Simulation summary

With r²SCAN, we obtain for Y2VO4(PO4) (I-4m2, No. 119) a static permittivity of 10.
Calculations on Ba2YbBiO6 (R-3, No. 148) (at 300 K) with r²SCAN yield a frequency below which heat is carried (50%) of 85 cm-1 and a frequency below which heat is carried (90%) of 240 cm-1.
Calculations on double perovskite Cs2NaFeCl6 (Fm-3m) with r²SCAN+U+rVV10 yield a theoretical least direct gap of 2.33 eV. Measurements on it find a band gap of 2.48 eV (cubic ordered double perovskite, single crystal, 90 K, optical absorption).
With r²SCAN, we obtain for iodide sodalite (Na4Al3Si3O12I) an energy of formation of -2.9 eV/atom.
With r²SCAN+U, we obtain for Ba2CrNbO6 (P6_3/mmc, No. 194) a highest phonon frequency of 805 cm-1, a mean phonon frequency of 321 cm-1, a Debye temperature of the mean phonon frequency of 617 K, a widest phonon gap of 40 cm-1, a zero point energy of 59.8 meV/atom and an isochoric specific heat at 298 K of 0.386 J/(g K).
With r²SCAN, we obtain for LiSbS2 (C2/c, No. 15) a vibrational free energy (50 K) of 30 meV/atom, a vibrational free energy (100 K) of 25 meV/atom, a vibrational free energy (200 K) of 4 meV/atom, a vibrational free energy (298 K) of -29 meV/atom, a vibrational free energy (600 K) of -170 meV/atom and a vibrational free energy (1000 K) of -417 meV/atom.
Calculations on α-cadmium(II) chromate with r²SCAN yield a mean on site force constant (Cd) of 133 N/m, a mean on site force constant (Cr) of 981 N/m and a mean on site force constant (O) of 263 N/m.
With r²SCAN, we obtain for CdBeSe2 (I-42d) a mean phonon frequency (Cd) of 102 cm-1, a mean phonon frequency (Be) of 439 cm-1 and a mean phonon frequency (Se) of 158 cm-1.
With r²SCAN + SOC, we obtain for electron transport in potassium tetraperoxoniobate(V) (I-42m, No. 121) a Seebeck coefficient at 300 K (doping 1e+18 per cm³) of -626 μV/K, a Seebeck coefficient at 300 K (doping 1e+19 per cm³) of -429 μV/K, a Seebeck coefficient at 300 K (doping 1e+20 per cm³) of -237 μV/K and a Seebeck coefficient at 300 K (doping 1e+21 per cm³) of -81 μV/K.
Calculations on Rb2Co(H2P2O7)2·2H2O (P-1, No. 2) with r²SCAN+U yield a rms displacement along one axis at 0 K (Rb) of 0.057 Å, a rms displacement along one axis at 0 K (Co) of 0.046 Å, a rms displacement along one axis at 0 K (H) of 0.131 Å, a rms displacement along one axis at 0 K (P) of 0.047 Å and a rms displacement along one axis at 0 K (O) of 0.068 Å.
Calculations on platinum disulphide (R-3m, No. 166) with r²SCAN + SOC (remark: The undoped crystal's own electrons and holes change the coefficient by 10 μV/K or more up to 10¹⁸ per cm³ at 900 K, and the second set's often at heavier doping and lower temperature too. Those values hang on the gap, and on giving electrons and holes the same relaxation time. r2SCAN usually makes a gap too narrow. HSE06 gives these bands a gap of 1.77 eV) yield a undoped conductivity over relaxation time (a, 600 K) of 0.00035 ×10¹⁸ per Ω m s, a undoped conductivity over relaxation time (a, 900 K) of 0.030 ×10¹⁸ per Ω m s, a undoped conductivity over relaxation time (c, 600 K) of 0.00022 ×10¹⁸ per Ω m s and a undoped conductivity over relaxation time (c, 900 K) of 0.018 ×10¹⁸ per Ω m s.
With r²SCAN, we obtain for Mg10Si3O14F4 (Pnnm) a highest polar longitudinal frequency of 1005 cm-1.
With r²SCAN+U, we obtain for Fe2Mo3O8 (Cmc2_1, No. 36) a volume of 11 Å³/atom. In experiments on Fe2Mo3O8 (P63mc), the volume is 11.16 Å³/atom (diffraction).
With r²SCAN+rVV10 and r²SCAN, we obtain for gallium sesquitelluride (Cc, No. 9) an elastic constant (C11) of 62.5 GPa, an elastic constant (C12) of 18.6 GPa, an elastic constant (C13) of 13.6 GPa, an elastic constant (C22) of 53.1 GPa, an elastic constant (C23) of 12.1 GPa and an elastic constant (C33) of 76.2 GPa.
With r²SCAN + SOC, we obtain for electrons in chalcopyrite ZnSnP2 (I-42d) a Seebeck coefficient at 300 K (doping 1e+18 per cm³) of -216 μV/K, a Seebeck coefficient at 300 K (doping 1e+19 per cm³) of -113 μV/K, a Seebeck coefficient at 300 K (doping 1e+20 per cm³) of -106 μV/K and a Seebeck coefficient at 300 K (doping 1e+21 per cm³) of -54 μV/K.
Calculations on pseudo-orthorhombic CAS2 with r²SCAN yield a strongest Raman line of 510 cm-1, a strongest Raman line percent of area of 32, a strongest Raman line efficiency of 18 ×10⁻⁹ per cm per sr, a total Raman efficiency of 56 ×10⁻⁹ per cm per sr and a mean electronic permittivity of 2.48.